Simulation summary

- MgTe (R-3m), sheet, 3 layers: rVV10 computed minimum vertical band gap 2.193 eV; vs experimental value: bulk MgTe (F-43m): band gap = 3.5 eV (quoted in the Experimental column of Table 1)
- Sn2WMo2S10 (Cm), sheet, 2 layers: HSE06+D3 ionization potential 6.07 eV
- Au₃Cu₈ (No. 12), neutral Au vacancy (V_Au) (next to 12 Cu), 33-atom cell: DFT-HSE06 DOS within ~0.4 eV of E_F 0.236 states/eV per atom
- CdPb₄S₅ (No. 71), (0 0 1) surface plane, 10.3 Å film: DFT-PBEsol γ_surf 0.68 J/m2
- As₃B₅Sb₂ (No. 5), (1 0 0) surface plane, 15.7 Å film: DFT-r2SCAN computed minimum vertical band gap 0.520 eV
- CuPt₃ (No. 65), neutral Pt vacancy (V_Pt) (next to 4 Cu and 8 Pt), 32-atom cell, Pt-rich: DFT-HSE06 (remark: doubtful: it includes the strain energy of another functional's geometry) formation enthalpy 1.70 eV
- A15 Nb3Ge (Pm-3n): r2SCAN-L DOS within ~0.4 eV of E_F 1.126 states/eV per atom
- In₂La₆Ni₂S₁₃Sb (No. 143): DFT-HSE06 (remark: not the ground state; doubtful: the run may have ended in a false, metastable or unconverged electronic or spin state) computed maximum bandgap in the neighbourhood of the Fermi energy 1.367 eV, computed energy of the lowest unoccupied state relative to the highest occupied state 0.000 eV
- C₂N₅Nb₆W (No. 1), neutral Nb vacancy (V_Nb) (site 1 of 6), 28-atom cell: DFT-r2SCAN average outward displacement of the defect's nearest neighbors 0.099 angstrom, largest atomic shift in the host crystal 0.156 angstrom
- Pt2Cu3Al2 (R3m): r2SCAN+D3(BJ)-ATM DOS within ~0.4 eV of E_F 0.399 states/eV per atom
- CuNb₂ (No. 129): DFT-HSE06 DOS within ~0.2 eV of E_F 0.555 states/eV per atom
- Pd₄RuTi₃ (No. 123), (1 1 0) surface plane, 6.7 Å film: BEEF-vdW work function 4.63 eV
- BaCo₂Ga₅ (No. 71): DFT-r2SCAN cell volume per atom 18.6 Å3/atom
- GdNbO4 (C2/c): SCAN+rVV10 maximum site-projected spin moment 6.829 μ_B
- Ti2RuZn (P4/mmm), Ga substituting for Zn, 1 in 8: OFR2 DOS within ~0.4 eV of E_F 0.546 states/eV per atom
- H₆CdI₂C₂N₂O₂ (No. 2): TM computed maximum bandgap in the neighbourhood of the Fermi energy 3.161 eV, computed energy of the lowest unoccupied state relative to the highest occupied state 3.161 eV
- Cu₄Ni (No. 139), (1 0 1) surface plane, 5.0 Å film: DFT-PBEsol γ_surf 2.13 J/m2
- Al₄PtRu₃ (No. 166): r2SCAN+SOC DOS within ~0.2 eV of E_F 0.317 states/eV per atom
- AuCu₂Pd₂ (No. 12), (0 0 1) surface plane, 12.9 Å film: DFT-PBEsol γ_surf 1.90 J/m2
- F₂Mn₂OSe₂Sr₂ (No. 139), S replacing Se (S_Se), 1 in 8: B1WC computed maximum bandgap in the neighbourhood of the Fermi energy 2.406 eV, computed energy of the lowest unoccupied state relative to the highest occupied state 2.406 eV, total spin moment per cell 0.000 μ_B, maximum site-projected spin moment 4.391 μ_B
- CsCl-type RuSi (Pm-3m), Ti substituting for Si, 1 in 16: DFT-r2SCAN DOS within ~0.4 eV of E_F 0.149 states/eV per atom
- C₃Mg₂ (No. 12), Ge replacing C (Ge_C) (5-fold site), 1 in 24: DFT-r2SCAN computed maximum bandgap in the neighbourhood of the Fermi energy 1.511 eV, computed energy of the lowest unoccupied state relative to the highest occupied state 1.511 eV
- Pd₂Sc₃ (No. 148), Hf replacing Sc (Hf_Sc) (10-fold site), 1 in 18: DFT-PBEsol DOS within ~0.4 eV of E_F 1.097 states/eV per atom
- Hg₂MgS₃ (No. 36), (1 0 0) surface plane, 18.4 Å film: DFT-PBEsol ionization potential 5.96 eV
- AgCu₄Zn₅ (No. 123), (1 1 0) surface plane, 4.0 Å film: DFT-HSE06 (remark: doubtful: it includes the strain energy of another functional's geometry) γ_surf 1.10 J/m2
- Mg₃PtRu₂Sn₃ (No. 189): SevenNet-0 (machine-learned potential) heat of formation -0.38 eV/atom
- NiRuSi (No. 156), Pt replacing Ru (Pt_Ru) (next to 5 Ni, 3 Ru and 6 Si), 25% Pt: AM05 DOS within ~0.4 eV of E_F 0.571 states/eV per atom
- Cl₆MnRh (No. 5): PBEsol+DMFT max. long-lived d moment (PM state) 4.062 μ_B, largest equal-time local magnetic moment of any d shell 4.146 μ_B
- WAl5 (P6322), Ru substituting for W, 1 in 6: DFT-HSE06 substitution energy E_sub -0.92 eV
- AlCu₃Ti₄ (No. 99), Hf replacing Ti (Hf_Ti) (site 2 of 4), 1 in 16: DFT-r2SCAN substitution energy E_sub 0.11 eV
- Cs2K2OsO4 (C2/m): DFT-PBEsol electron effective mass m* 1.79 mₑ
- Ga6P2AsSb3 (P3m1): DFT-PBEsol computed energy of the lowest unoccupied state relative to the highest occupied state 0.000 eV